Computed values

At the optB88-vdW level, ilmenite-type LN shows a volume of 11.3 Å³ per atom. Experimentally, LiNbO3 (R-3) has a volume of 11.26 Å³/atom (diffraction).
According to r2SCAN meta-GGA, Pb7Sn2 [P-31m, #162] has a volume of 30.4 Å³ per atom.
According to rVV10, MnAsSe4 [C2/m, #12] has a volume of 22.8 Å³ per atom.
At the r2SCAN meta-GGA level, AgIn5Se8 [P-42m, #111] shows a volume of 29.1 Å³ per atom. As measured, it has a volume of 27.86 Å³/atom (diffraction).
At the DFT (PBEsol) level, NaSrPb3B3N6 [R-3m, #166] shows a volume of 15.2 Å³ per atom.
According to DFT (PBEsol), Cd6S5Te [C2, #5] has a volume of 26.1 Å³ per atom.
At the SevenNet-l3i5 (machine-learned potential) level, Cr4BC [I422, #97] shows a volume of 9.2 Å³ per atom.
At the MACE-MPA-0 (machine-learned potential) level, AgTaS3 [Cmcm, #63] shows a volume of 18.9 Å³ per atom. Experimentally, it has a volume of 18.39 Å³/atom (diffraction).
At the DFT (PBEsol) level, Pb2Sn2HgS5 [Cm, #8] shows a volume of 24.5 Å³ per atom.
According to DFT (PBEsol), Cd2Zn4S2Te3Se [Cm, #8] has a volume of 25.7 Å³ per atom.
According to EAM (force field), CoPd [P21/m] has a volume of 13.1 Å³ per atom.
At the MACE-MPA-0 (machine-learned potential) level, Fe4Ga2SnGe [I4/mmm, #139] (remark: doubtful: it relaxed to a cell whose proportions differ from the given one's by over 8%) shows a volume of 13.3 Å³ per atom.
According to PET-OMat-S (machine-learned potential), Sr3CaGe2S8 [C2] has a volume of 27.6 Å³ per atom.
At the r2SCAN meta-GGA level, MgCd2Se2Te [Cmc21, #36] shows a volume of 29.9 Å³ per atom.
At the r2SCAN meta-GGA level, chalcopyrite zinc silicon arsenide [I-42d, #122] shows a volume of 21.4 Å³ per atom.
At the r2SCAN meta-GGA level, ZrIrCo [Imma, #74] shows a volume of 15.1 Å³ per atom.
According to PET-OMat-S (machine-learned potential), Cr4Rh4Ni5 [I4/m, #87] has a volume of 12.3 Å³ per atom.
At the DFT (PBEsol) level, TiInAl2N4 [Pm, #6] shows a volume of 12.1 Å³ per atom.
According to rVV10, ZnPS3 [R-3, #148] has a volume of 20.3 Å³ per atom.
According to SCAN, RbKCdSi [Amm2] has a volume of 34.6 Å³ per atom.
At the DFT (PBEsol) level, Al3In2P2Sb3 [Imm2, #44] shows a volume of 27.3 Å³ per atom.
At the DFT (PBEsol) level, NbW2Mo4 [I4mm, #107] shows a volume of 15.7 Å³ per atom.
According to DFT (PBEsol), Ag2Al2STe3 [C2] has a volume of 27.3 Å³ per atom.
At the vdW-DF3-opt2 level, AuTlS2 [P4/mbm] shows a volume of 24.4 Å³ per atom.
At the DFT (PBEsol) level, Y4Ni3PdSi2 [Cm, #8] shows a volume of 17.9 Å³ per atom.
At the DFT (PBEsol) level, Cd2ZnSe3 [P3m1, #156] shows a volume of 26.1 Å³ per atom.
According to rVV10, PdNb2S2Se4 [C2/m] has a volume of 21.8 Å³ per atom.
According to r2SCAN meta-GGA, LaNi2GeN [Cmcm, #63] has a volume of 14.6 Å³ per atom.
According to DFT (PBEsol), KAg3ClF5 [Pm, #6] has a volume of 17.6 Å³ per atom.
At the SevenNet-l3i5 (machine-learned potential) level, Hf2PtGa2 [C2/m, #12] shows a volume of 18.2 Å³ per atom.
At the OFR2 level, barium chromate [I41/a, #88] shows a volume of 15.3 Å³ per atom. In experiments on BaCrO4 (Pnma), the volume is 15.38 Å³/atom (diffraction).
According to r2SCAN meta-GGA, Hf3NbN4 [C2/c, #15] has a volume of 11.3 Å³ per atom.